Calculated properties

Compound & Space group & measured & Method & Remark & Result \\
\hline
orthorhombic MgNa$_{2}$Te$_{2}$ (010) & Ibam, #72 & - & r²SCAN & - & specific surface energy 0.21 J/m^2 \\
perovskite barium zirconium trisulfide & Pnma, #62 & - & r2SCAN+rVV10 & - & bulk modulus B$_{0}$ 79 GPa \\
rhombohedral aluminium monoxycarbide (Al$_{2}$CO) & R$\bar{3}$m, #166 & - & evGW0 & - & calculated band gap 2.43 eV \\
cubic trizinc dinitride (Zn$_{3}$N$_{2}$) & Ia$\bar{3}$, #206 & - & r²SCAN & - & high-frequency dielectric constant ε$_{∞}$ (r2SCAN) 11.26 \\
Mg4Nb2O9 & P-3c1 & volume = 10.79 Å³/atom (diffraction) & r²SCAN & - & volume 10.7 Å³/atom \\
tetragonal ZnNi$_{15}$Ge$_{4}$ & P4/mmm, #123 & - & r²SCAN & - & theoretical density 9.30 g cm⁻³; E$_{compound}$ − E$_{competing}$ phases 5 meV/atom; E$_{coh}$ per atom 4.56 eV per atom; density of states at the Fermi level 0.54 per eV per atom \\
rhombohedral calcium carbodiimide (CaCN$_{2}$) & R$\bar{3}$m, #166 & volume = 14.54 Å³/atom (diffraction) & r²SCAN & - & volume 14.5 Å³/atom \\
Ag2BeSiTe4 & I-4 & - & the study of doping limits (r2SCAN, against HSE06's band edges) & - & n-type Fermi-level pinning position below the conduction band edge 0.96 eV; p-type pinning level E$_{pin}$ − E$_{VBM}$ -0.12 eV; higher of the two doping limits, each measured into the gap from its band edge 0.96 eV \\
MgBeS2 & I-42d & - & HSE06 with spin-orbit coupling where it matters, at 300 K & - & valence-band DOS effective mass m$_{d}$* from HSE06 1.27 m_e \\
triclinic ZrCu$_{24}$Ba$_{7}$O$_{32}$ & P1, #1 & - & GGA-PBEsol & - & theoretical density 5.65 g cm⁻³; E$_{compound}$ − E$_{competing}$ phases 84 meV/atom; density of states at the Fermi level 0.20 per eV per atom \\
triclinic W$_{16}$Sr$_{7}$LiO$_{48}$ & P1, #1 & - & r2SCAN+U & - & modulus of elasticity in shear 37 GPa; Young's modulus E 96 GPa \\
tetragonal ferrous aluminate (FeAl$_{2}$O$_{4}$) & I4$_{1}$/amd, #141 & FeAl2O4 (hercinite, Fd-3m): bulk modulus = 210.3 GPa (adiabatic) & r2SCAN+U & - & bulk modulus B$_{0}$ 206 GPa \\
orthorhombic MgY$_{2}$BaO$_{5}$ & Immm, #71 & - & r2SCAN+rVV10 & - & formation energy -3.50 eV per atom \\
tetragonal SnScO (101) & P4/nmm, #129 & - & GGA-PBEsol & - & E$_{vac}$ − E$_{F}$ 4.03 eV \\
rhombohedral In$_{2}$Mg$_{3}$S$_{6}$ & R3, #146 & - & HSE & - & calculated minimum direct band gap 2.69 eV; calculated band gap with SOC 2.69 eV \\
Li3Ni4Sn2 & P-3m1 & - & r²SCAN & the magnetic order is undecided & largest atomic magnetic moment 0.14 μ_B; saturation magnetic polarisation J$_{s}$ 0.04 T; spin polarization ratio at the Fermi energy (absolute value) 13 %; FM stabilisation energy against the most favourable competing order 1 meV per magnetic atom \\